Simulation summary

According to r²SCAN, trigonal Na₆O(SO₃)(SO₄) (space group #156) has a volume per atom of 13.9 A^3/atom.
According to r²SCAN, RbCuCl3 (space group C2/c) has a volume per atom of 25.9 A^3/atom. In the lab, RbCuCl3 (Pbcn) shows a volume of 25.63 Å³/atom (diffraction).
According to r2SCAN+U, monoclinic LiCoPO₄ (lithium cobalt phosphate) (space group #4) has a volume per atom of 12.1 A^3/atom. When LiCoPO4 (Pnma) is measured, the volume is 10.15 Å³/atom (243 K, diffraction).
According to HSE, orthorhombic K₂PdTe₂ (space group #71) has a volume per atom of 33.0 A^3/atom.
At the r²SCAN level, tetragonal ThU₂Sb₂As₃ (space group #129) shows a volume per atom of 25.9 A^3/atom.
At the r²SCAN level, Sm30O44(O2) (space group C2/m) shows a volume per atom of 14.9 A^3/atom.
At the r²SCAN level, Be2AlF7 (space group P-4m2) shows a volume per atom of 11.5 A^3/atom.
At the r²SCAN level, zircon-type scandium vanadate (space group #141) shows a volume per atom of 11.7 A^3/atom. In the lab, it shows a volume of 11.79 Å³/atom (296 K, diffraction).
According to r2SCAN+rVV10, tetragonal Fe₃Te (space group #129) has a volume per atom of 17.9 A^3/atom.
According to r²SCAN, monoclinic SrCa₃Mg₂P₄ (space group #4) has a volume per atom of 24.1 A^3/atom.
According to r²SCAN, Ga5O6 (space group C2/m) has a volume per atom of 11.8 A^3/atom.
At the r2SCAN+U level, monoclinic CrSi₂O₅(OH) (space group #5) shows a volume per atom of 11.2 A^3/atom.
At the GGA-PBE level, Ca5Os2N6 (space group I4/mmm) shows a volume per atom of 15.7 A^3/atom.
According to r²SCAN, trigonal SrZnBiH (space group #156) has a volume per atom of 22.5 A^3/atom.
According to r²SCAN, monoclinic SbPO₄ (antimony phosphate) (space group #11) has a volume per atom of 14.0 A^3/atom.
According to r²SCAN, hexagonal Y₃Pt₂CuAl₃ (space group #189) (treated as non-magnetic) has a volume per atom of 19.4 A^3/atom.